compound, symmetry, method, compression modulus [GPa], experimental value
InAs, P4₂/mnm, DFT (r2SCAN), 48, InAs (F-43m): bulk modulus = 57.2 GPa
MgIr₂Al, Fm3̄m, DFT (r2SCAN), 208, -
Mg₁₁Mo₁₂O₄₈, P1̄, r2SCAN+U, 55, -
CaCu5-type YCu₅, P6/mmm, DFT (r2SCAN), 124, -
BeSiAs2, P-4m2, r2SCAN+rVV10, 87, -
HgMoSe₂, P6̄m2, r2SCAN+rVV10, 43, -
Zr₉C₈, P3̄1m, DFT (r2SCAN), 203, -
HfPt, P63/mmc, DFT (r2SCAN), 173, -
LiBaGa2AlN4, P42/m, r2SCAN+rVV10, 131, -
BaGa₂Te₄, P4/nbm, r2SCAN+rVV10, 26, -
Mo₂GeB₂, Pmmn, DFT (r2SCAN), 213, -
MgZn₃Te₄, P4̄3m, r2SCAN+rVV10, 48, -
Sr₃La₄Ge₁₃, Cmcm, DFT (PBEsol), 57, -
AgGaTe₂, Pna2₁, r2SCAN+rVV10, 49, "AgGaTe2 (I-42d): bulk modulus = 41.2 GPa (by x-ray diffraction under pressure, on a powder)"
Sc4Mo12N21, Cm, DFT (PBEsol), 292, -
Zn₇Ge(SH)₁₂F₄, C2, DFT (r2SCAN), 11, -
PbSb₂O₆, P3̄1m, DFT (r2SCAN), 106, -
Rh₂BiSb, Pmn2₁, r2SCAN+rVV10, 139, -
Ba8SiO6, I4/mmm, DFT (r2SCAN), 54, -
Hf₂ZrTi₂Os₅Ir₅Al₅, I4̄m2, DFT (r2SCAN), 247, -
SnV₂Br₆, C2/m, r2SCAN+rVV10, 19, -
Rh2NbSn, I4/mmm, DFT (r2SCAN), 213, -
NaMn₃Ti₂Ta₂O₁₂, P1̄, DFT (r2SCAN), 201, -
Ti₉W₂O₂₄, P2₁, r2SCAN+U, 168, -
Cr2ZrTe4, P21/m, r2SCAN+rVV10, 52, -
Ca₂Y₃Ge₃, P6₃/mcm, DFT (r2SCAN), 61, -
perovskite CaCrO₃, -, DFT (r2SCAN), 196, "bulk modulus = 189 GPa (perovskite, 298 K, high-pressure x-ray diffraction)"
GaVO4, P42/nmc, DFT (r2SCAN), 180, -
Hg₁₀Zn₆BeTcO₁₈, P1, DFT (r2SCAN), 30, -
Au₂TeO₆, P2₁/c, r2SCAN+D4, 113, -
Sc₃Sb₂Se, Immm, r2SCAN+rVV10, 77, -
L10 AgSbTe₂, -, r2SCAN+rVV10, 60, AgSbTe2 (Fm-3m): bulk modulus = 45 GPa